Calculated properties

Task: estimate the PBE result for TiHfSi2O8 [Immm] (remark: without LO-TO splitting).
Answer: top zone-centre optical mode 845 1/cm

Q: What does LDA give for Mg5Zn3Se6Te2 [P1] (P1 order with 50% unlike pairs)?
A: The energy measured from that of the P1 ordering with an unlike-pair fraction of 58% is 14.03 meV per atom.

In the lab, AuCs (Pm-3m) shows an optical gap of 2.6 eV (optical absorption).
Task: estimate the PW91 result for AuCs [Pm-3m].
Answer: calculated E_gap 0.9 eV

Task: estimate the PET-OMAD-S (machine-learned potential) result for Sb3As [R-3m] (under biaxial strain of +3% in the (0001) plane).
Answer: total energy per atom referenced to zero strain 12.74 meV per atom and average in-plane normal stress (+ tensile, − compressive) 2.330 GPa

Q: What does AM05 give for In5PAs4 [Cm] (-3% biaxial strain in the (001) plane)?
A: The total energy per atom referenced to zero strain is 15.26 meV per atom and the average in-plane normal stress (+ tensile, − compressive) is -2.998 GPa.

Task: estimate the GFN1-xTB (tight binding) result for SiGe [P2_1/m] (under biaxial strain of +1.2% in the (001) plane) (remark: doubtful: the gap is so narrow that the bands may be inverted).
Answer: directionally averaged hole effective mass (harmonic mean) 0.173 m_0

Experimentally, unstrained TiO2 (anatase, I41/amd) has a hole mass of 0.8 m_e (298 K).
Q: What does GFN1-xTB (tight binding) give for anatase titania [I4_1/amd] (under biaxial strain of -1% in the (100) plane) (remark: doubtful)?
A: The directionally averaged hole effective mass (harmonic mean) is 1.190 m_0.

Task: estimate the PBE result for rutile tantalum dioxide [P4_2/mnm].
Answer: DOS near E_F (about ±0.2 eV) 0.386 states/eV per atom

Q: What does r²SCAN give for zirconium oxysulfide [F-43m]?
A: The directionally averaged hole effective mass (harmonic mean) is 0.547 m_0.

Q: What does PBEsol give for AgLiSe [P4/nmm] (+2% biaxial (001) strain at constant perpendicular cell length)?
A: The mean nearest-neighbour (NN) spacing is 2.610 Å, the minimum first-shell distance around Ag is 2.678 Å and the maximum first-shell bond length around silver is 3.036 Å.

Task: estimate the PBEsol result for RbBe2BO3F2 [R32] (on the lattice of KBe2BO3F2).
Answer: mean nearest-neighbour (NN) spacing 1.595 Å and average distance from the Rb site to its 6 nearest neighbors 2.765 Å

Task: estimate the PBEsol result for WSnAg2O6 [R-3].
Answer: conduction-band effective mass 0.59 m_0